Simulation summary

With PBE, we obtain for CuAl in Pmmn (on the lattice of AgAl) a theoretical band gap of 0.00 eV. In experiments on unstrained CuAl (C2/m), the band gap is 0 eV (metallic, no gap).

With PBEsol, we obtain for hcp Re in P63/mmc (+2.4% biaxial strain in the (0001) plane, other dimensions held) a theoretical band gap of 0.00 eV. In the lab, unstrained Re (P63/mmc) shows a band gap of 0 eV (a metal, no gap).

Calculations on Heusler HfPd2Al (at 16 GPa) with LDA yield a theoretical band gap of 0.00 eV. Experiment gives HfPd2Al (L2_1, Fm-3m) at ambient pressure a band gap of 0 eV (a metal, no gap).

Calculations on aluminum nitride (AlN) (at 15 GPa) with AM05 yield a theoretical band gap of 4.83 eV. In the lab, AlN (wurtzite, P63mc) at ambient pressure shows a band gap of 6.02 eV (298 K).

With PBEsol, we obtain for D022 VAl3 (+4.5% uniaxial strain along [110], other dimensions held) a theoretical band gap of 0.00 eV.

With HSEsol, we obtain for Ba2InTaO6 in Fm-3m a theoretical band gap of 5.77 eV.

Calculations on K2PdBr4 in P4/mmm with PBEsol yield a theoretical band gap of 1.15 eV. Experiment gives K2PdBr4 (P4/mmm) an optical gap of 1.82 eV (single crystal, 8 K, optical absorption).

Calculations on CaAlSiH in P3m1 (-3% biaxial strain in the (0001) plane) with HSE06@PBE yield a theoretical band gap of 0.93 eV.

Calculations on BaAu2 intermetallic in P6/mmm (+0.5% biaxial strain in the (10-10) plane) with LDA yield a theoretical band gap of 0.00 eV.

With PBEsol, we obtain for SnGe in F-43m (-1.5% biaxial strain in the (001) plane) a theoretical band gap of 0.00 eV.

Calculations on vacancy-ordered double perovskite Rb2TiCl6 in Fm-3m with r2SCANh yield a theoretical band gap of 3.27 eV.

With PBE, we obtain for alpha-BeO a theoretical band gap of 7.44 eV. Experiment gives it a band gap of 10.59 eV (wurtzite).

With PBE, we obtain for zinc selenide (ZnSe) a theoretical band gap of 1.14 eV. In experiments on it, the band gap is 2.8 eV (cubic).

Calculations on rutile SnO2 in P42/mnm with revTPSS yield a theoretical band gap of 0.86 eV. Measurements on it find a band gap of 3.6 eV (n-type).

Calculations on zinc-blende ZnS in F-43m with HSE06@PBE yield a theoretical band gap of 3.40 eV. Experimentally, it has a band gap of 3.54 eV (β, 300 K).

With GW (G0W0 from PBE), we obtain for 2H-Si (+1.5% uniaxial strain along [11-20], other dimensions held) a theoretical band gap of 0.80 eV. Experimentally, unstrained Si (4-layer polytype, P63/mmc) has a band gap of 1.2 eV (optical transmission).

Calculations on ordered Si0.5Ge0.5 in Pmma (-1% biaxial strain in the (001) plane) with PBE yield a theoretical band gap of 0.22 eV. Experiment gives Si0.5Ge0.5 (alloy, amorphous) an optical gap of 1.45 eV (film, hydrogenated a-Si,Ge:H, about 50 at.% Ge, glow discharge, Tauc plot).

Calculations on perovskite KTaO3 with GW (G0W0 from PBE) yield a theoretical band gap of 3.39 eV. When it is measured, the band gap is 3.57 eV (cubic perovskite, electroreflectance).

Calculations on Mo2CGe in P-6m2 with LDA yield a theoretical band gap of 0.00 eV.

With PBE, we obtain for ordered Sc0.25Ga0.5Al0.25N in P-4m2 a theoretical band gap of 2.14 eV.

Calculations on barium nitride (Ba2N) in R-3m (-1.2% biaxial strain in the (0001) plane) with r2SCAN yield a theoretical band gap of 0.00 eV. When unstrained Ba2N (R-3m) is measured, the band gap is 0 eV (metallic, no gap).

Calculations on zinc blende BeTe (+2.25% biaxial strain in the (001) plane) with PBEsol yield a theoretical band gap of 1.59 eV. Experiment gives unstrained BeTe (zincblende, F-43m) a band gap of 2.7 eV.

With r2SCAN, we obtain for wurtzite CdS in P63mc (at 6 GPa) a theoretical band gap of 1.71 eV. In experiments on CdS (greenockite, P63mc) at ambient pressure, the band gap is 2.4 eV.

With PBE, we obtain for Pt3Ga intermetallic in I4/mcm a theoretical band gap of 0.00 eV.